Relaxed structures from a DFT study of Fe on Ta's site in SrBi2Ta2O9 (Cmc21)

They can include metastable forms and reference structures, such as a clean host or a free molecule. Learned potentials proposed many of the starting structures, and made any amorphous part.

A periodic cell (Bi16FeO72Sr8Ta15, charge +2, net moment 5 μB), relaxed in HSE06 with forces of up to 0.14 eV/Å left:
112
Lattice="0 0 -11.1166 0 11.1055 -5.5583 12.5713 -2.7764 0" pbc="T T T"
O 10.44 8.373 -15.503
O 1.696 8.378 -15.431
O 6.326 8.43 -15.108
O 8.657 4.491 -14.165
O 3.933 7.273 -14.168
O 0.018 6.729 -14.098
Sr 12.523 6.944 -14.055
Ta 10.505 4.172 -14.027
Ta 2.079 6.993 -14.038
Bi 5.015 4.035 -13.49
Bi 7.525 6.77 -13.487
Bi 5.054 9.51 -13.424
O 10.544 2.738 -12.713
O 1.705 2.777 -12.677
O 2.076 5.547 -12.706
O 10.884 5.527 -12.655
O 1.738 8.346 -12.686
O 10.406 8.275 -12.722
O 6.26 2.643 -12.383
O 6.318 5.418 -12.343
O 6.291 8.174 -12.313
O 0.121 10.059 -11.479
O 3.935 3.833 -11.437
O 3.902 9.361 -11.398
Sr 12.553 -1.368 -11.275
O 8.647 1.06 -11.332
Sr 12.558 4.107 -11.255
Ta 2.106 4.214 -11.264
O 0.047 4.355 -11.266
O 8.664 6.549 -11.261
Ta 10.466 6.926 -11.252
Ta 10.471 1.37 -11.24
Ta 2.049 9.631 -11.134
Bi 5.12 1.525 -10.917
Bi 7.536 -1.197 -10.684
Bi 7.519 4.342 -10.677
Bi 5.021 7.114 -10.673
O 10.555 8.376 -9.953
O 10.866 0.016 -9.879
O 2.021 0.133 -9.851
O 1.797 2.781 -9.868
O 10.547 2.833 -9.943
O 2.131 5.616 -9.926
O 10.99 5.607 -9.894
O 1.654 8.355 -9.856
O 6.283 0.159 -9.586
O 6.196 2.883 -9.577
O 6.252 8.472 -9.572
O 6.27 5.661 -9.53
O 8.588 -1.026 -8.604
Fe 1.734 1.532 -8.62
O 8.68 4.564 -8.618
O 3.919 7.377 -8.584
O 12.487 -1.674 -8.482
Ta 10.415 -1.378 -8.464
Sr 12.539 1.421 -8.479
Ta 10.508 4.202 -8.477
O 0.05 6.708 -8.484
Ta 2.083 6.946 -8.389
Sr 12.561 6.99 -8.387
Bi 7.49 1.233 -7.954
Bi 5.065 4.102 -7.912
Bi 7.558 6.804 -7.9
Bi 5.01 9.52 -7.938
O 3.561 0.613 -7.515
O 1.696 2.685 -7.282
O 2.362 0.17 -7.238
O 10.493 2.757 -7.17
O 2.166 5.499 -7.157
O 10.489 8.291 -7.176
O 10.808 -0.022 -7.112
O 10.893 5.537 -7.106
O 1.734 8.331 -7.06
O 6.184 2.617 -6.853
O 6.33 -0.149 -6.79
O 6.297 5.438 -6.804
O 6.277 8.247 -6.792
O 8.626 1.077 -5.754
O 3.907 3.746 -5.802
O 0.036 4.355 -5.84
O 8.636 6.573 -5.831
Sr 12.53 -1.353 -5.704
Ta 10.454 1.388 -5.706
Ta 2.074 4.152 -5.68
Sr 12.559 4.16 -5.681
Ta 10.478 6.943 -5.69
O 12.566 7.205 -5.739
O 3.919 9.414 -5.731
Ta 2.089 9.786 -5.631
Bi 7.533 -1.198 -5.146
Bi 5.014 1.609 -5.12
Bi 7.579 4.352 -5.093
Bi 5.035 7.163 -5.111
O 2.121 0.042 -4.391
O 1.687 2.766 -4.376
O 10.551 2.821 -4.386
O 2.078 5.559 -4.39
O 10.88 0.043 -4.336
O 10.863 5.585 -4.33
O 6.302 0.117 -3.984
O 6.301 2.907 -4.008
O 6.324 5.698 -4.008
O 8.651 -1.009 -3.005
O 0.012 1.177 -2.955
O 3.922 1.802 -3.008
Ta 10.492 -1.36 -2.92
Ta 2.082 1.427 -2.898
Sr 12.565 1.406 -2.909
Bi 7.549 1.198 -2.44
O 2.097 -0.015 -1.583
O 10.873 -0.014 -1.547
O 6.255 -0.031 -1.206

A periodic cell (Bi16FeO72Sr8Ta15, charge +1, net moment 4 μB), relaxed in HSE06:
112
Lattice="0 0 -11.1166 0 11.1055 -5.5583 12.5713 -2.7764 0" pbc="T T T"
O 10.532 8.369 -15.495
O 1.704 8.342 -15.428
O 6.266 8.477 -15.107
O 8.677 4.478 -14.179
O 0.037 6.687 -14.091
O 3.925 7.302 -14.133
Ta 10.523 4.169 -14.026
Ta 2.078 6.957 -13.962
Sr 0.013 9.751 -14.016
Bi 5.002 4.008 -13.467
Bi 7.514 6.788 -13.447
Bi 5.013 9.569 -13.449
O 1.68 2.747 -12.663
O 10.523 2.708 -12.73
O 2.109 5.485 -12.699
O 10.893 5.501 -12.661
O 10.498 8.263 -12.738
O 1.69 8.292 -12.646
O 6.23 2.627 -12.348
O 6.304 5.412 -12.339
O 6.256 8.211 -12.337
O 8.654 1.027 -11.354
O 3.924 3.743 -11.364
O 3.911 9.386 -11.398
O 0.027 4.373 -11.275
O 8.652 6.539 -11.339
O 12.565 7.165 -11.293
Ta 2.064 9.758 -11.268
Sr 0.012 1.367 -11.217
Ta 10.486 1.369 -11.243
Ta 2.078 4.106 -11.189
Sr 0.013 6.918 -11.215
Ta 10.494 6.926 -11.24
Bi 5.061 1.607 -10.799
Bi 7.505 -1.195 -10.695
Bi 7.538 4.39 -10.664
Bi 5.007 7.159 -10.667
O 10.871 0.009 -9.873
O 2.04 0.058 -9.856
O 1.696 2.724 -9.858
O 10.509 2.814 -9.941
O 2.116 5.568 -9.916
O 10.892 5.574 -9.876
O 1.727 8.375 -9.898
O 10.47 8.373 -9.949
O 6.302 0.17 -9.565
O 6.253 8.49 -9.557
O 6.216 2.904 -9.546
O 6.285 5.7 -9.541
O 8.627 -1.068 -8.564
O 8.657 4.529 -8.571
O 3.939 7.338 -8.576
Ta 10.439 -1.376 -8.471
O 0.052 1.167 -8.509
Fe 1.882 1.343 -8.477
O 3.638 1.611 -8.454
Sr 0.024 4.159 -8.48
Ta 10.494 4.175 -8.464
O 0.036 6.717 -8.533
Ta 2.087 6.973 -8.455
Sr 0.021 9.724 -8.453
Bi 7.484 1.254 -7.937
Bi 5.039 4.074 -7.882
Bi 7.536 6.797 -7.888
Bi 4.996 9.538 -7.891
O 1.849 2.587 -7.259
O 1.968 -0.026 -7.215
O 10.528 2.721 -7.168
O 2.14 5.487 -7.18
O 10.489 8.273 -7.174
O 10.862 -0.052 -7.106
O 10.897 5.511 -7.095
O 1.731 8.302 -7.074
O 6.3 -0.114 -6.786
O 6.215 2.638 -6.814
O 6.288 5.442 -6.794
O 6.267 8.234 -6.773
O 0.092 4.297 -5.878
O 8.658 1.057 -5.762
O 3.939 3.785 -5.808
O 8.659 6.576 -5.796
O 3.928 9.383 -5.757
O 0.018 9.944 -5.765
Sr 0.019 1.371 -5.707
Ta 10.483 1.358 -5.699
Sr 0.012 6.92 -5.686
Ta 10.504 6.924 -5.688
Ta 2.1 4.199 -5.647
Ta 2.08 9.734 -5.626
Bi 7.525 -1.18 -5.123
Bi 4.999 1.603 -5.115
Bi 7.55 4.364 -5.085
Bi 5.003 7.161 -5.085
O 2.098 0.054 -4.384
O 1.713 2.782 -4.362
O 10.604 2.796 -4.4
O 2.111 5.57 -4.378
O 10.916 0.024 -4.334
O 10.903 5.57 -4.327
O 6.3 0.152 -3.991
O 6.255 2.93 -3.995
O 6.307 5.708 -3.993
O 8.663 -0.976 -3.014
O 0.008 1.146 -2.983
O 3.921 1.783 -3.001
Ta 10.504 -1.376 -2.909
Ta 2.081 1.403 -2.889
Sr 0.002 4.164 -2.877
Bi 7.544 1.193 -2.378
O 2.107 -0.034 -1.58
O 10.899 -0.041 -1.534
O 6.269 -0.084 -1.203

A periodic cell (Bi16FeO72Sr8Ta15, net moment 3 μB), relaxed in HSE06 with forces of up to 0.13 eV/Å left:
112
Lattice="0 0 -11.1166 0 11.1055 -5.5583 12.5713 -2.7764 0" pbc="T T T"
O 10.51 8.373 -15.513
O 1.699 8.338 -15.439
O 6.268 8.472 -15.112
O 8.674 4.517 -14.154
O 0.025 6.678 -14.096
O 3.926 7.295 -14.141
Ta 10.522 4.182 -14.024
Ta 2.082 6.934 -14.006
Sr 0.041 9.787 -14.019
Bi 4.997 3.975 -13.46
Bi 5.019 9.55 -13.457
Bi 7.532 6.763 -13.445
O 1.685 2.745 -12.651
O 10.519 2.709 -12.742
O 2.109 5.493 -12.696
O 10.906 5.504 -12.655
O 1.701 8.303 -12.675
O 10.482 8.258 -12.74
O 6.218 2.607 -12.334
O 6.311 5.394 -12.343
O 6.256 8.189 -12.341
O 8.657 1.022 -11.355
O 3.925 3.752 -11.355
O 3.92 9.37 -11.383
O 0.028 4.377 -11.274
O 8.659 6.524 -11.346
Ta 2.075 9.766 -11.296
O 0.002 9.952 -11.311
Sr 0.034 1.373 -11.175
Ta 10.492 1.375 -11.247
Ta 2.08 4.123 -11.191
Sr 0.031 6.928 -11.225
Ta 10.498 6.928 -11.242
Bi 7.529 -1.193 -10.676
Bi 5.011 1.579 -10.741
Bi 7.516 4.364 -10.667
Bi 5.008 7.16 -10.674
O 10.498 2.829 -9.961
O 10.472 8.376 -9.956
O 10.874 0.029 -9.878
O 2.041 0.056 -9.866
O 2.119 5.585 -9.925
O 10.903 5.584 -9.877
O 1.721 8.376 -9.91
O 1.723 2.75 -9.827
O 6.293 0.153 -9.557
O 6.286 5.696 -9.551
O 6.26 8.479 -9.557
O 6.189 2.898 -9.542
O 8.658 -1.031 -8.579
O 8.661 4.539 -8.58
O 3.937 7.333 -8.571
Ta 10.493 -1.374 -8.468
O 0.019 1.171 -8.519
Fe 1.99 1.423 -8.451
O 3.642 1.646 -8.497
Sr 0.03 4.138 -8.46
Ta 10.501 4.173 -8.468
O 0.025 6.709 -8.539
Ta 2.083 6.993 -8.457
Sr 0.03 9.73 -8.456
Bi 7.518 1.219 -7.913
Bi 5.015 4.029 -7.877
Bi 7.536 6.762 -7.898
Bi 5.003 9.52 -7.881
O 2.033 0.025 -7.184
O 1.678 2.689 -7.17
O 10.496 2.716 -7.183
O 2.119 5.51 -7.17
O 10.481 8.265 -7.184
O 10.86 -0.043 -7.095
O 10.9 5.507 -7.098
O 1.724 8.315 -7.088
O 6.308 -0.136 -6.785
O 6.214 2.616 -6.806
O 6.296 5.409 -6.793
O 6.268 8.2 -6.777
O 8.649 1.036 -5.783
O 3.926 3.771 -5.802
O 0.028 4.369 -5.809
O 8.664 6.555 -5.799
O 3.927 9.377 -5.763
O 0.013 9.952 -5.769
Sr 0.035 1.377 -5.746
Ta 10.489 1.373 -5.689
Ta 2.08 4.145 -5.706
Sr 0.029 6.926 -5.686
Ta 10.506 6.925 -5.691
Ta 2.084 9.763 -5.611
Bi 7.543 -1.186 -5.114
Bi 5.006 1.588 -5.118
Bi 7.553 4.359 -5.09
Bi 5.011 7.149 -5.098
O 2.102 0.039 -4.369
O 10.531 2.823 -4.403
O 2.101 5.557 -4.389
O 10.901 0.033 -4.326
O 1.694 2.791 -4.343
O 10.909 5.581 -4.322
O 6.305 0.145 -3.996
O 6.257 2.923 -3.994
O 6.312 5.704 -4.002
O 8.666 -0.992 -3.015
O 0.006 1.143 -2.982
O 3.916 1.786 -3.009
Ta 10.51 -1.376 -2.907
Ta 2.072 1.401 -2.896
Sr 0.018 4.164 -2.895
Bi 7.532 1.191 -2.356
O 2.106 -0.028 -1.581
O 10.902 -0.044 -1.533
O 6.288 -0.122 -1.21

A periodic cell (Bi16FeO72Sr8Ta15, charge -2, net moment 5 μB), relaxed in HSE06 with forces of up to 0.15 eV/Å left:
112
Lattice="0 0 -11.1166 0 11.1055 -5.5583 12.5713 -2.7764 0" pbc="T T T"
O 10.401 8.415 -15.56
O 1.678 8.354 -15.441
O 6.263 8.467 -15.124
O 12.562 3.915 -14.101
O 8.663 4.574 -14.125
O 3.921 7.323 -14.125
Ta 10.503 4.189 -14.02
Ta 2.087 6.926 -14.03
Sr 0.069 9.77 -14.004
Bi 7.558 6.728 -13.455
Bi 5.031 9.513 -13.46
Bi 5.026 3.947 -13.448
O 10.465 2.692 -12.779
O 10.404 8.23 -12.766
O 1.678 2.744 -12.655
O 2.082 5.505 -12.728
O 1.677 8.285 -12.655
O 10.904 5.496 -12.636
O 6.264 2.64 -12.341
O 6.318 5.397 -12.344
O 6.261 8.172 -12.344
O 8.655 1.002 -11.361
O 8.657 6.521 -11.353
O 3.93 9.323 -11.352
O 12.559 1.65 -11.326
O 3.929 3.784 -11.346
O 12.546 7.19 -11.316
Ta 2.095 9.745 -11.298
Sr 0.051 1.388 -11.155
Ta 10.504 1.385 -11.24
Ta 2.083 4.133 -11.203
Sr 0.027 6.939 -11.227
Ta 10.498 6.931 -11.237
Bi 7.563 -1.184 -10.653
Bi 7.529 4.341 -10.691
Bi 5.03 7.138 -10.676
Bi 4.93 1.575 -10.555
O 10.453 2.866 -9.995
O 10.463 8.406 -9.986
O 2.102 0.027 -9.938
O 10.872 0.072 -9.863
O 1.684 2.838 -9.887
O 2.096 5.613 -9.947
O 10.891 5.602 -9.856
O 1.662 8.361 -9.876
O 6.254 2.923 -9.556
O 6.322 5.703 -9.578
O 6.26 8.479 -9.562
O 6.298 0.136 -9.546
O 8.635 -0.946 -8.586
O 3.991 1.83 -8.56
O 8.658 4.559 -8.561
O 3.92 7.331 -8.579
O 12.466 -1.638 -8.541
O 12.56 3.89 -8.545
Ta 10.501 4.172 -8.458
Ta 2.076 6.99 -8.469
Sr 0.025 9.735 -8.456
Ta 10.517 -1.389 -8.449
Fe 2.136 1.426 -8.448
Sr 0.038 4.133 -8.44
Bi 7.564 1.159 -7.899
Bi 4.972 3.885 -7.91
Bi 7.543 6.711 -7.9
Bi 5.038 9.53 -7.887
O 10.451 2.682 -7.213
O 2.094 5.532 -7.152
O 10.474 8.231 -7.223
O 2.064 -0.061 -7.125
O 10.863 -0.058 -7.063
O 1.669 2.786 -7.07
O 10.911 5.485 -7.081
O 1.666 8.304 -7.105
O 6.319 -0.158 -6.776
O 6.262 2.625 -6.765
O 6.317 5.399 -6.766
O 6.246 8.159 -6.785
O 8.649 0.995 -5.783
O 12.546 1.651 -5.755
O 3.931 3.777 -5.771
O 8.669 6.521 -5.81
O 3.927 9.339 -5.799
Sr 0.059 1.379 -5.727
Ta 10.498 1.384 -5.675
Ta 2.082 4.116 -5.731
Sr 0.033 6.93 -5.669
Ta 10.503 6.939 -5.683
O 12.561 7.207 -5.75
Ta 2.093 9.745 -5.64
Bi 7.558 -1.191 -5.102
Bi 5.038 1.57 -5.135
Bi 7.53 4.35 -5.149
Bi 5.045 7.12 -5.138
O 2.091 0.031 -4.359
O 10.456 2.868 -4.428
O 2.071 5.597 -4.381
O 10.9 0.057 -4.299
O 1.675 2.811 -4.309
O 10.906 5.618 -4.301
O 6.317 0.147 -4.006
O 6.252 2.917 -4.01
O 6.327 5.7 -4.01
O 8.672 -1.001 -3.027
O -0.001 1.138 -2.996
O 3.917 1.77 -3.015
Ta 10.513 -1.375 -2.902
Ta 2.077 1.401 -2.905
Sr 0.025 4.182 -2.892
Bi 7.535 1.213 -2.314
O 2.086 -0.041 -1.602
O 10.904 -0.067 -1.515
O 6.341 -0.176 -1.241

A periodic cell (Bi16FeO72Sr8Ta15, charge -3, net moment 4 μB), relaxed in HSE06 with forces of up to 0.13 eV/Å left:
112
Lattice="0 0 -11.1166 0 11.1055 -5.5583 12.5713 -2.7764 0" pbc="T T T"
O 10.385 8.423 -15.564
O 1.666 8.337 -15.448
O 6.26 8.471 -15.13
O 12.541 3.912 -14.096
O 8.662 4.596 -14.116
O 3.921 7.328 -14.123
Ta 10.502 4.19 -14.019
Ta 2.088 6.929 -14.04
Sr 0.101 9.774 -14.003
Bi 7.571 6.726 -13.461
Bi 5.026 9.507 -13.457
Bi 5.034 3.94 -13.446
O 10.432 2.689 -12.786
O 10.398 8.232 -12.768
O 1.678 2.747 -12.66
O 2.071 5.513 -12.734
O 10.898 5.496 -12.631
O 1.666 8.269 -12.644
O 6.288 2.653 -12.347
O 6.319 5.404 -12.348
O 6.263 8.172 -12.347
O 8.657 0.992 -11.365
O 12.539 1.673 -11.352
O 8.657 6.533 -11.364
O 3.939 3.795 -11.347
O 12.531 7.176 -11.292
O 3.943 9.304 -11.343
Ta 2.102 9.729 -11.296
Ta 10.511 1.386 -11.242
Ta 2.087 4.138 -11.219
Sr 0.025 6.942 -11.225
Ta 10.501 6.933 -11.235
Sr 0.081 1.382 -11.147
Bi 7.566 -1.179 -10.656
Bi 7.544 4.345 -10.699
Bi 5.037 7.14 -10.676
Bi 4.914 1.587 -10.517
O 2.105 -0.026 -9.965
O 10.431 2.867 -10.002
O 2.09 5.622 -9.951
O 10.454 8.408 -9.987
O 10.874 0.078 -9.861
O 1.653 2.883 -9.922
O 1.637 8.345 -9.859
O 10.872 5.6 -9.85
O 6.283 2.935 -9.568
O 6.341 5.711 -9.586
O 6.266 8.482 -9.563
O 6.297 0.136 -9.545
O 12.445 -1.647 -8.551
O 8.634 -0.939 -8.59
O 4.077 1.872 -8.55
O 8.654 4.554 -8.552
O 3.92 7.331 -8.578
Fe 2.132 1.43 -8.463
O 12.54 3.87 -8.543
Ta 10.5 4.164 -8.455
Ta 2.076 6.984 -8.477
Sr 0.024 9.732 -8.458
Ta 10.52 -1.389 -8.446
Sr 0.055 4.127 -8.439
Bi 7.583 1.154 -7.892
Bi 4.959 3.857 -7.922
Bi 7.557 6.703 -7.903
Bi 5.04 9.531 -7.889
O 10.432 2.671 -7.216
O 10.465 8.226 -7.228
O 2.038 -0.106 -7.082
O 10.872 -0.063 -7.058
O 2.089 5.547 -7.136
O 10.9 5.478 -7.077
O 1.639 8.294 -7.117
O 1.618 2.835 -7.022
O 6.319 -0.155 -6.779
O 6.282 2.635 -6.759
O 6.255 8.16 -6.793
O 6.332 5.417 -6.75
O 8.652 0.98 -5.787
O 3.938 3.776 -5.77
O 8.674 6.524 -5.805
O 12.55 7.203 -5.758
O 3.935 9.315 -5.821
Sr 0.088 1.365 -5.735
Ta 10.505 1.386 -5.67
O 12.522 1.68 -5.718
Ta 2.086 4.114 -5.733
Sr 0.033 6.933 -5.669
Ta 10.508 6.943 -5.678
Ta 2.098 9.73 -5.659
Bi 7.54 4.357 -5.158
Bi 5.056 7.116 -5.154
Bi 7.571 -1.185 -5.102
Bi 5.043 1.578 -5.138
O 10.418 2.876 -4.43
O 2.055 5.602 -4.362
O 2.092 0.019 -4.341
O 10.897 0.059 -4.294
O 1.674 2.812 -4.296
O 10.906 5.625 -4.295
O 6.324 0.152 -4.014
O 6.258 2.921 -4.015
O 6.326 5.696 -4.007
O 12.566 -1.645 -2.997
O 8.678 -1.004 -3.031
O 3.922 1.766 -3.015
Ta 10.52 -1.378 -2.901
Ta 2.082 1.396 -2.913
Sr 0.032 4.185 -2.895
Bi 7.542 1.214 -2.306
O 2.082 -0.042 -1.605
O 10.906 -0.073 -1.512
O 6.349 -0.183 -1.248

A periodic cell (Bi16FeO72Sr8Ta15, charge -1, net moment 2 μB), relaxed in HSE06:
112
Lattice="0 0 -11.1166 0 11.1055 -5.5583 12.5713 -2.7764 0" pbc="T T T"
O 10.519 8.391 -15.525
O 1.686 8.344 -15.444
O 6.255 8.475 -15.118
O 8.671 4.546 -14.149
O 0.007 6.68 -14.095
O 3.926 7.312 -14.14
Ta 10.52 4.186 -14.025
Ta 2.084 6.909 -14.031
Sr 0.056 9.779 -14.021
Bi 5.013 9.541 -13.455
Bi 4.996 3.949 -13.438
Bi 7.535 6.748 -13.445
O 10.489 2.7 -12.758
O 10.493 8.256 -12.756
O 1.677 2.749 -12.657
O 2.104 5.504 -12.701
O 10.908 5.502 -12.652
O 1.692 8.302 -12.677
O 6.211 2.604 -12.316
O 6.314 5.389 -12.342
O 6.252 8.183 -12.344
O 8.664 6.522 -11.357
O 3.93 9.346 -11.372
O 8.662 1.004 -11.346
Ta 10.5 1.38 -11.25
O 3.921 3.753 -11.347
O 0.014 4.402 -11.297
O 12.569 7.18 -11.312
Ta 2.084 9.776 -11.333
Sr 0.047 1.377 -11.185
Ta 2.07 4.116 -11.186
Sr 0.047 6.94 -11.232
Ta 10.503 6.93 -11.244
Bi 7.52 -1.189 -10.676
Bi 7.493 4.343 -10.668
Bi 5.003 7.162 -10.676
Bi 4.915 1.574 -10.623
O 10.483 2.842 -9.976
O 10.466 8.389 -9.971
O 2.058 0.043 -9.877
O 10.901 0.042 -9.874
O 1.718 2.783 -9.851
O 2.108 5.592 -9.927
O 10.903 5.593 -9.873
O 1.706 8.368 -9.9
O 6.29 5.697 -9.559
O 6.256 8.479 -9.56
O 6.289 0.149 -9.545
O 6.172 2.9 -9.527
O 8.678 -1.006 -8.572
O 3.709 1.689 -8.552
O 8.659 4.546 -8.58
O 3.94 7.331 -8.573
Ta 10.514 -1.368 -8.468
O 0.051 1.18 -8.511
Fe 2.005 1.419 -8.489
Sr 0.047 4.145 -8.454
Ta 10.503 4.174 -8.469
O 0.01 6.698 -8.54
Ta 2.082 7.005 -8.471
Sr 0.043 9.73 -8.468
Bi 7.524 1.201 -7.899
Bi 4.977 3.982 -7.863
Bi 7.526 6.737 -7.901
Bi 5.007 9.515 -7.877
O 2.062 0.008 -7.153
O 10.477 2.703 -7.201
O 2.107 5.536 -7.154
O 10.478 8.255 -7.198
O 10.888 -0.046 -7.091
O 1.717 2.75 -7.129
O 10.904 5.501 -7.094
O 1.712 8.324 -7.1
O 6.316 -0.151 -6.779
O 6.214 2.606 -6.793
O 6.3 5.387 -6.793
O 6.254 8.178 -6.778
O 8.656 1.01 -5.796
Sr 0.059 1.378 -5.75
O 3.94 3.785 -5.77
Ta 2.075 4.099 -5.756
O 0.002 4.4 -5.784
O 8.67 6.546 -5.796
O 3.929 9.364 -5.769
O 0.011 9.963 -5.772
Ta 10.5 1.379 -5.686
Sr 0.049 6.925 -5.689
Ta 10.511 6.928 -5.693
Ta 2.085 9.764 -5.614
Bi 7.546 -1.185 -5.104
Bi 5.009 1.58 -5.113
Bi 7.543 4.358 -5.097
Bi 5.008 7.139 -5.101
O 2.098 0.031 -4.357
O 10.494 2.841 -4.416
O 2.081 5.571 -4.382
O 10.905 0.041 -4.32
O 1.683 2.798 -4.33
O 10.917 5.594 -4.318
O 6.312 0.151 -3.995
O 6.254 2.917 -3.994
O 6.316 5.708 -4.005
O 8.67 -0.989 -3.017
O 0.003 1.138 -2.989
O 3.917 1.784 -3.008
Ta 10.511 -1.374 -2.909
Ta 2.072 1.398 -2.908
Sr 0.031 4.169 -2.905
Bi 7.513 1.203 -2.321
O 2.101 -0.017 -1.573
O 10.91 -0.051 -1.529
O 6.308 -0.162 -1.216

A periodic cell (Bi16FeO72Sr8Ta15, charge -1, net moment 4 μB), relaxed in HSE06 with forces of up to 0.17 eV/Å left:
112
Lattice="0 0 -11.1166 0 11.1055 -5.5583 12.5713 -2.7764 0" pbc="T T T"
O 10.532 8.391 -15.517
O 1.682 8.345 -15.447
O 6.253 8.479 -15.114
O 12.57 3.911 -14.094
O 8.667 4.548 -14.149
O 3.926 7.316 -14.143
Ta 10.517 4.187 -14.023
Ta 2.082 6.92 -14.034
Sr 0.065 9.773 -14.014
Bi 4.997 3.96 -13.445
Bi 7.539 6.753 -13.439
Bi 5.009 9.536 -13.444
O 10.476 2.705 -12.755
O 10.505 8.263 -12.751
O 1.675 2.75 -12.67
O 2.101 5.506 -12.722
O 10.901 5.508 -12.653
O 1.688 8.286 -12.663
O 6.218 2.607 -12.321
O 6.316 5.391 -12.336
O 6.256 8.183 -12.341
O 3.926 3.758 -11.369
O 8.663 6.528 -11.356
O 8.663 1.005 -11.349
Ta 10.503 1.381 -11.251
O 0.004 4.422 -11.325
O 12.563 7.166 -11.287
O 3.939 9.319 -11.349
Ta 2.092 9.749 -11.308
Sr 0.052 1.372 -11.197
Ta 2.071 4.131 -11.211
Sr 0.031 6.94 -11.231
Ta 10.506 6.931 -11.24
Bi 7.516 -1.187 -10.677
Bi 4.942 1.587 -10.66
Bi 7.504 4.347 -10.661
Bi 5.007 7.157 -10.671
O 10.478 2.835 -9.971
O 10.462 8.386 -9.965
O 2.067 0.021 -9.928
O 10.908 0.038 -9.876
O 1.69 2.818 -9.899
O 2.106 5.596 -9.94
O 10.888 5.587 -9.871
O 1.69 8.349 -9.884
O 6.285 0.152 -9.55
O 6.268 8.469 -9.556
O 6.172 2.905 -9.533
O 6.295 5.694 -9.547
O 8.68 -1.01 -8.568
O 8.654 4.538 -8.573
O 3.939 7.323 -8.571
Ta 10.51 -1.364 -8.467
O 0.068 1.175 -8.506
Fe 2.013 1.423 -8.485
O 3.718 1.695 -8.546
Sr 0.048 4.15 -8.454
Ta 10.498 4.169 -8.466
O 0.001 6.683 -8.535
Ta 2.081 6.993 -8.473
Sr 0.031 9.726 -8.469
Bi 7.522 1.209 -7.897
Bi 4.993 4.013 -7.852
Bi 7.542 6.747 -7.898
Bi 5.008 9.513 -7.88
O 10.471 2.703 -7.195
O 2.107 5.529 -7.154
O 10.474 8.261 -7.193
O 2.066 -0.059 -7.128
O 10.897 -0.045 -7.093
O 1.696 2.779 -7.094
O 10.892 5.502 -7.094
O 1.696 8.308 -7.108
O 6.308 -0.144 -6.779
O 6.216 2.615 -6.792
O 6.308 5.4 -6.788
O 6.267 8.185 -6.777
O 8.656 1.009 -5.801
O 12.565 1.642 -5.761
O 3.947 3.804 -5.763
O 8.67 6.558 -5.791
O 3.933 9.341 -5.793
O 0.005 9.953 -5.788
Sr 0.061 1.369 -5.738
Ta 10.502 1.379 -5.685
Ta 2.079 4.114 -5.739
Sr 0.035 6.927 -5.687
Ta 10.514 6.93 -5.69
Ta 2.086 9.743 -5.64
Bi 7.549 -1.188 -5.104
Bi 5.014 1.586 -5.108
Bi 7.556 4.36 -5.087
Bi 5.012 7.138 -5.099
O 2.102 0.026 -4.355
O 10.48 2.838 -4.41
O 2.072 5.587 -4.382
O 10.9 0.035 -4.322
O 1.686 2.799 -4.327
O 10.911 5.594 -4.317
O 6.312 0.149 -3.997
O 6.268 2.915 -3.99
O 6.319 5.707 -4.001
O 8.666 -0.995 -3.021
O 0.002 1.136 -2.989
O 3.921 1.786 -3.007
Ta 10.51 -1.374 -2.908
Ta 2.075 1.398 -2.909
Sr 0.024 4.174 -2.91
Bi 7.522 1.201 -2.327
O 2.102 -0.03 -1.594
O 10.904 -0.049 -1.532
O 6.302 -0.152 -1.216
